First-principles data

triclinic Ca16 Cu1 O48 Ti15 (space group No. 2) was studied in r2SCANh (remark: the magnetic order is undecided), where its maximum on-site magnetic moment equals 0.58 μB and its Js equals 0.01 T. tetragonal La16 Ni8 O33 (space group No. 81) was studied in r2SCAN+U (remark: the magnetic order is undecided), where its maximum on-site magnetic moment equals 1.55 μB, its Js equals 0.00 T, its Fermi-level spin polarization magnitude equals 0.00 % and its energy of the lowest non-ferromagnetic order relative to the ferromagnetic state equals 0.0 meV per magnetic atom. monoclinic Cu1 Mn1 S2 (space group No. 8) was studied in r²SCAN, where its maximum on-site magnetic moment equals 3.84 μB, its Js equals 0.67 T, its Fermi-level spin polarization magnitude equals 100 % and its energy of the lowest non-ferromagnetic order relative to the ferromagnetic state equals 13 meV per magnetic atom. tetragonal Co4 Ge4 K2 La1 (space group No. 139) was studied in r2SCAN+rVV10, where its maximum on-site magnetic moment equals 1.35 μB, its Js equals 0.00 T, its Fermi-level spin polarization magnitude equals 0.00 % and its energy of the lowest non-ferromagnetic order relative to the ferromagnetic state equals -52 meV per magnetic atom. TlCu31O48 (space group R3) was studied in r2SCAN+U, where its maximum on-site magnetic moment equals 0.90 μB and its Js equals 0.03 T. orthorhombic Co1 Ni1 Ta1 Te2 (space group No. 62) was studied in r2SCAN+rVV10, where its maximum on-site magnetic moment equals 1.01 μB, its Js equals 0.00 T, its Fermi-level spin polarization magnitude equals 0.00 % and its energy of the lowest non-ferromagnetic order relative to the ferromagnetic state equals -42 meV per magnetic atom. orthorhombic Al1 Ge8 Pr12 Si3 (space group No. 38) was studied in r²SCAN (remark: 4f moments left out), where its maximum on-site magnetic moment equals 0.13 μB, its Js equals 0.00 T, its Fermi-level spin polarization magnitude equals 0.00 % and its energy of the lowest non-ferromagnetic order relative to the ferromagnetic state equals -7 meV per magnetic atom. Within r2SCAN+U, Na2Ni7O14 (space group P-1) is found to have a maximum on-site magnetic moment of 0.92 μB. rhombohedral Al2 Cr3 Cu1 S8 (space group No. 160) was studied in r²SCAN, where its maximum on-site magnetic moment equals 2.73 μB, its Js equals 0.00 T and its energy of the lowest non-ferromagnetic order relative to the ferromagnetic state equals -6 meV per magnetic atom. Within r2SCAN+rVV10, orthorhombic Au1 Cs1 Se3 U1 (space group No. 63) (remark: the magnetic order is undecided) is found to have a maximum on-site magnetic moment of 2.03 μB, a Js of 0.13 T and an energy of the lowest non-ferromagnetic order relative to the ferromagnetic state of 0.0 meV per magnetic atom. orthorhombic Gd3 N1 Te3 (space group No. 62) was studied in r2SCAN+rVV10 (remark: the magnetic order is undecided), where its maximum on-site magnetic moment equals 6.91 μB, its Js equals 0.42 T and its energy of the lowest non-ferromagnetic order relative to the ferromagnetic state equals -3 meV per magnetic atom. orthorhombic Mn3 Nb8 O16 (space group No. 53) was studied in r²SCAN, where its maximum on-site magnetic moment equals 4.21 μB, its Js equals 0.00 T, its Fermi-level spin polarization magnitude equals 0.00 % and its energy of the lowest non-ferromagnetic order relative to the ferromagnetic state equals -5.2 meV per magnetic atom. Within HSE, monoclinic Gd2 O5 Ti1 (space group No. 14) (remark: the magnetic order is undecided) is found to have a maximum on-site magnetic moment of 6.87 μB, a Js of 0.00 T and an energy of the lowest non-ferromagnetic order relative to the ferromagnetic state of -2 meV per magnetic atom. tetragonal Mg1 Ni1 O2 (space group No. 141) was studied in HSE, where its maximum on-site magnetic moment equals 1.68 μB, its Js equals 0.00 T and its energy of the lowest non-ferromagnetic order relative to the ferromagnetic state equals -84 meV per magnetic atom. Within r²SCAN, Pd2MnSn (space group Fm-3m) is found to have a maximum on-site magnetic moment of 4.21 μB, a Js of 0.78 T and a Fermi-level spin polarization magnitude of 10 %. Measurements on it find an ordered moment of 4.23 μB (for Mn, magnetic and neutron diffraction study) and a saturation moment per atom of 1.05 μB. tetragonal Fe5 Ge4 (space group No. 87) was studied in r²SCAN, where its maximum on-site magnetic moment equals 2.86 μB, its Js equals 0.98 T, its Fermi-level spin polarization magnitude equals 5 % and its energy of the lowest non-ferromagnetic order relative to the ferromagnetic state equals 7 meV per magnetic atom. rhombohedral Ca1 Co1 O6 Zr2 (space group No. 148) was studied in r²SCAN (remark: the magnetic order is undecided), where its maximum on-site magnetic moment equals 2.57 μB, its Js equals 0.28 T and its energy of the lowest non-ferromagnetic order relative to the ferromagnetic state equals 0.0 meV per magnetic atom. monoclinic Co2 Ni5 (space group No. 15) was studied in r²SCAN, where its maximum on-site magnetic moment equals 2.03 μB, its Js equals 1.17 T, its Fermi-level spin polarization magnitude equals 74 % and its energy of the lowest non-ferromagnetic order relative to the ferromagnetic state equals 51 meV per magnetic atom. monoclinic As4 Ca3 Co1 O14 (space group No. 5) was studied in r2SCAN+U (remark: the magnetic order is undecided), where its maximum on-site magnetic moment equals 2.65 μB, its Js equals 0.12 T and its energy of the lowest non-ferromagnetic order relative to the ferromagnetic state equals 0.0 meV per magnetic atom. orthorhombic O25 Ti4 W6 (space group No. 36) was studied in r2SCAN+U, where its maximum on-site magnetic moment equals 0.68 μB, its Js equals 0.00 T and its energy of the lowest non-ferromagnetic order relative to the ferromagnetic state equals -9 meV per magnetic atom. tetragonal strontium chromite (space group No. 123) was studied in r2SCAN+U, where its maximum on-site magnetic moment equals 1.62 μB, its Js equals 0.00 T and its energy of the lowest non-ferromagnetic order relative to the ferromagnetic state equals -58 meV per magnetic atom. In the lab, SrCrO3 (tetragonal perovskite, P4/mmm) shows an ordered moment of 0.8 μB (for Cr, minority tetragonal phase). Within r2SCAN+D4, YZnC6 (space group P6/mmm) (remark: the magnetic order is undecided) is found to have a maximum on-site magnetic moment of 0.05 μB, a Js of 0.04 T and a Fermi-level spin polarization magnitude of 2 %. Sr2Bi2O7 (space group Fd-3m) was studied in r²SCAN (remark: the magnetic order is undecided), where its maximum on-site magnetic moment equals 0.27 μB, its Js equals 0.02 T, its Fermi-level spin polarization magnitude equals 70 % and its energy of the lowest non-ferromagnetic order relative to the ferromagnetic state equals 2 meV per magnetic atom. Within r2SCAN+rVV10, trigonal B1 In1 Sc1 (space group No. 164) is found to have a maximum on-site magnetic moment of 0.14 μB, a Js of 0.09 T, a Fermi-level spin polarization magnitude of 5 % and an energy of the lowest non-ferromagnetic order relative to the ferromagnetic state of 5 meV per magnetic atom.